DFT results

| Compound | Symmetry | System | Method | Result | measured |
|---|---|---|---|---|---|
| Re3CdGe2 | P6/mmm, hexagonal | - | r²SCAN | length of lattice vector a 5.467 Å; unit-cell parameter c 4.144 Å; mass per unit volume 12.64 g/cm^3; ⟨d_NN⟩ 2.626 Å; Re–neighbour distance averaged over the 10 closest atoms 2.682 Å | - |
| CaSnS2 | P4/mmm, tetragonal | - | r²SCAN | length of lattice vector a 4.074 Å; unit-cell parameter c 5.767 Å; mass per unit volume 3.866 g/cm^3; ⟨d_NN⟩ 2.881 Å; S–neighbour distance averaged over the 6 closest atoms 2.882 Å | - |
| TiO2-II | Pbcn, orthorhombic | substitutional Mn impurity at the Ti site, 1 in 8 | r²SCAN | length of lattice vector a 4.517 Å; b lattice parameter 5.473 Å; unit-cell parameter c 4.889 Å; average bond length at the dopant site (6 nearest neighbors) 1.908 Å; change in average atomic volume -1.464 % | - |
| VFeGa | - | slab model of the (110) surface, about 10 Å thick | GGA-PBEsol | length of lattice vector a 4.020 Å; b lattice parameter 8.984 Å; ⟨d_NN⟩ 2.341 Å; thickness t measured between outermost atomic centres 8.622 Å | - |
| BeCN2 | I-4m2 | - | GGA-PBEsol | length of lattice vector a 2.960 Å; unit-cell parameter c 8.593 Å; mass per unit volume 2.163 g/cm^3; ⟨d_NN⟩ 1.357 Å; Be–neighbour distance averaged over the 4 closest atoms 1.743 Å | - |
| Sr2MgIr4Sb3 | C222, orthorhombic | - | r²SCAN | length of lattice vector a 6.194 Å; b lattice parameter 6.201 Å; unit-cell parameter c 11.16 Å | - |
| LiNbO2 | R3m, rhombohedral | - | HSE06 | length of lattice vector a 2.884 Å; unit-cell parameter c 15.87 Å; mass per unit volume 5.744 g/cm^3; ⟨d_NN⟩ 2.099 Å; minimum interatomic distance 2.078 Å | - |
| Cr3Mn3Te8 | R-3m, rhombohedral | substitutional Fe impurity at the Mn site (6-fold site), 1 in 6 | r²SCAN | length of lattice vector a 8.175 Å; unit-cell parameter c 19.91 Å; average bond length at the dopant site (6 nearest neighbors) 2.755 Å; change in average atomic volume -0.732 % | - |
| Y2PtAg | P4/mmm | - | r²SCAN | length of lattice vector a 3.544 Å; unit-cell parameter c 7.150 Å | - |
| V2GaC MAX phase | - | substitutional Li impurity at the Ga site, 1 in 8 | r²SCAN | length of lattice vector a 2.912 Å; unit-cell parameter c 12.87 Å; average bond length at the dopant site (12 nearest neighbors) 2.822 Å; change in average atomic volume 0.314 % | - |
| InAl3P3Sb | Pmm2, orthorhombic | substitutional Sn impurity at the In site, 1 in 4 | r²SCAN | length of lattice vector a 4.052 Å; b lattice parameter 4.096 Å; unit-cell parameter c 11.48 Å; average bond length at the dopant site (4 nearest neighbors) 2.571 Å; change in average atomic volume 0.158 % | - |
| Ca2PtAl3 | P63/mmc, hexagonal | - | r²SCAN | length of lattice vector a 5.593 Å; unit-cell parameter c 8.743 Å | - |
| ZrTi4N5 | I4/m, tetragonal | substitutional C impurity at the N site (next to 5 Ti and 1 Zr), 1 in 15 | GGA-PBEsol | length of lattice vector a 6.786 Å; unit-cell parameter c 4.305 Å; average bond length at the dopant site (6 nearest neighbors) 2.129 Å; change in average atomic volume 0.427 % | - |
| bixbyite In2O3 | Ia-3 | Ta substituting for In (site 1 of 2), 1 in 16 | r²SCAN | length of lattice vector a 10.22 Å; average bond length at the dopant site (6 nearest neighbors) 2.018 Å; change in average atomic volume 1.314 % | - |
| BaAg2SiSTe3 | P1, triclinic | substitutional Bi impurity at the Te site (site 3 of 3), 16.7% Bi | r²SCAN | length of lattice vector a 6.559 Å; b lattice parameter 6.877 Å; unit-cell parameter c 7.070 Å; average bond length at the dopant site (3 nearest neighbors) 2.821 Å; change in average atomic volume 0.436 % | - |
| Rb2YScS4 | - | slab model of the (11-20) surface, about 8 Å thick | GGA-PBEsol | length of lattice vector a 6.777 Å; b lattice parameter 15.04 Å; ⟨d_NN⟩ 2.693 Å; thickness t measured between outermost atomic centres 6.721 Å | - |
| Y3MoC3 | Cmcm | La substituting for Y (site 1 of 2), 16.7% La | r²SCAN | length of lattice vector a 8.920 Å; b lattice parameter 10.59 Å; unit-cell parameter c 5.243 Å; average bond length at the dopant site (5 nearest neighbors) 2.640 Å; change in average atomic volume 2.992 % | - |
| Mn2CoAl2B2 | Cmmm, orthorhombic | - | GGA-PBEsol | length of lattice vector a 2.850 Å; b lattice parameter 16.66 Å; unit-cell parameter c 2.815 Å | - |
| Sr2AgGa4Ge3 | C222, orthorhombic | substitutional Al impurity at the Ge site (4-fold site), 1 in 9 | r²SCAN | length of lattice vector a 6.417 Å; b lattice parameter 6.482 Å; unit-cell parameter c 10.41 Å; average bond length at the dopant site (4 nearest neighbors) 2.621 Å; change in average atomic volume -0.428 % | - |
| CaGa4O7 | C2/c | Ru substituting for Ga (site 2 of 2), 1 in 16 | HSE06 | length of lattice vector a 13.16 Å; b lattice parameter 9.127 Å; unit-cell parameter c 5.661 Å; average bond length at the dopant site (4 nearest neighbors) 1.950 Å; change in average atomic volume 0.791 % | - |
| SrPd2Ga | R-3m, rhombohedral | - | r²SCAN | length of lattice vector a 5.718 Å; unit-cell parameter c 24.66 Å | - |
| 4H-Ag | - | - | r²SCAN | length of lattice vector a 2.910 Å; unit-cell parameter c 9.448 Å | a = 2.886, c = 10 Å (diffraction) |
| SrAg5 | F-43m, cubic | substitutional Zr impurity at the Sr site, 1 in 4 | r²SCAN | length of lattice vector a 7.877 Å; average bond length at the dopant site (16 nearest neighbors) 3.176 Å; change in average atomic volume -2.549 % | - |
| Zr2Si | I4/mcm, tetragonal | substitutional Sb impurity at the Si site, 1 in 8 | r²SCAN | length of lattice vector a 6.662 Å; unit-cell parameter c 5.355 Å; average bond length at the dopant site (10 nearest neighbors) 2.885 Å; change in average atomic volume 2.091 % | - |
| orthorhombic Bi2SiO5 | Cmc21, orthorhombic | substitutional Ge impurity at the Bi site, 1 in 8 | HSE06 | length of lattice vector a 15.32 Å; b lattice parameter 5.509 Å; unit-cell parameter c 5.368 Å; average bond length at the dopant site (6 nearest neighbors) 2.234 Å; change in average atomic volume 0.580 % | - |
| RhNi4 | I4/m | - | GGA-PBEsol | length of lattice vector a 5.611 Å; unit-cell parameter c 3.537 Å; mass per unit volume 10.07 g/cm^3; ⟨d_NN⟩ 2.474 Å; minimum interatomic distance 2.466 Å | - |
| Pt4Au8GaSn11 | C2, monoclinic | - | r²SCAN | length of lattice vector a 12.66 Å; b lattice parameter 7.289 Å; unit-cell parameter c 11.98 Å | - |
| Cd2Zn5Te7 | P1, triclinic | - | r²SCAN | length of lattice vector a 4.401 Å; b lattice parameter 7.641 Å; unit-cell parameter c 13.26 Å | - |
| Hf2Nb2TiC5 | R3m, rhombohedral | substitutional Ag impurity at the Ti site, 1 in 4 | r²SCAN | length of lattice vector a 3.209 Å; unit-cell parameter c 39.20 Å; average bond length at the dopant site (6 nearest neighbors) 2.343 Å; change in average atomic volume 1.334 % | - |
| SrCrF5 | C2/c, monoclinic | - | r²SCAN | length of lattice vector a 9.299 Å; b lattice parameter 6.715 Å; unit-cell parameter c 7.713 Å | - |
| Sr3In2Sn2 | Immm, orthorhombic | substitutional Zn impurity at the Sn site, 1 in 10 | r²SCAN | length of lattice vector a 4.633 Å; b lattice parameter 4.975 Å; unit-cell parameter c 20.67 Å; average bond length at the dopant site (2 nearest neighbors) 2.684 Å; change in average atomic volume -0.415 % | - |
| V3WRu2 | - | slab model of the (010) surface, about 13 Å thick ({110} on the underlying cubic axes) | GGA-PBEsol | length of lattice vector a 4.236 Å; b lattice parameter 5.997 Å; ⟨d_NN⟩ 2.528 Å; thickness t measured between outermost atomic centres 10.56 Å | - |